As measured, unstrained Fe (Im-3m) has a volume of 11.76 Å³/atom (298 K, diffraction). Fe (space group I4/mmm) (-2% biaxial strain in the (100) plane) was studied in PET-OMat-S (machine-learned potential), where its cell volume per atom equals 10.0 Å³ per atom.

HfV2GeSi (space group Pbcm) was studied in GGA-PBE, where its cell volume per atom equals 15.4 Å³ per atom.

Within GGA-PBEsol, TiTaCo6 (space group P4/mmm) (-1% uniaxial strain along [100]) is found to have a cell volume per atom of 11.2 Å³ per atom.

In2TeSe (space group R3m, #160) was studied in PBE+D3(BJ), where its cell volume per atom equals 32.2 Å³ per atom.

Within GGA-PBEsol, Mn3CoCu2Al6 (space group P4/mmm, #123) (at 10 GPa) is found to have a cell volume per atom of 11.8 Å³ per atom.

Within r²SCAN, In2NP (space group P3m1) is found to have a cell volume per atom of 20.4 Å³ per atom.

Within GGA-PBEsol, Cu2Co3Ni3 (space group P-4m2, #115) is found to have a cell volume per atom of 10.6 Å³ per atom.

Within r²SCAN, RuIrGeSi (space group P4mm) (+1% biaxial strain in the (001) plane) is found to have a cell volume per atom of 13.6 Å³ per atom.